Formula, Symmetry, System, Theory, Calculated band-gap energy [eV], observed
NbTi, -, "thin (110)-oriented layer, thickness ≈ 10 Å, Al substituted for the outermost Nb", r2SCAN, 0.0, -
Nb3Ti3GeSi2, -, "thin (10-10)-oriented layer, ~12 Å thick, indexed on the ordered crystal's axes, outermost Si replaced by Pt", HSE06, 0.0, -
rhombohedral CsClF6, R-3, "(11-20)-oriented surface, film thickness 15.8 Å", r2SCAN+SOC, 3.5, -
Cu6Al, R-3m, "(10-11) surface, 11.2 Å film", PBEsol, 0.0, -
Ba2OsH6, Fm-3m, "(111) surface, 13.8 Å film", HSE06, 2.5, -
tetragonal AuAgK4Br10, P4mm, -, GW (G0W0 from r2SCAN), 1.0, -
calcium dichloride, -, "thin (101)-oriented layer, ~14 Å thick", HSE06, 6.4, -
La6AlSb2, P-62m, "(10-10) surface, 7.3 Å film", HSE12, 0.0, -
Hf2Nb2Ta3TiC8, P1, -, r2SCAN, 0.0, -
tetragonal HgLiFrSe2, I-4m2, -, HSE06, 1.7, -
KSbF6, Fm-3m, -, PBEsol, 5.4, -
monoclinic lutetium disilicate, P2_1/c, "(010)-oriented surface, film thickness 15.9 Å", HISS, 6.6, "bulk Lu2Si2O7 (C2/m): optical gap = 7.15 eV (10 K, exciton peak in synchrotron VUV luminescence excitation)"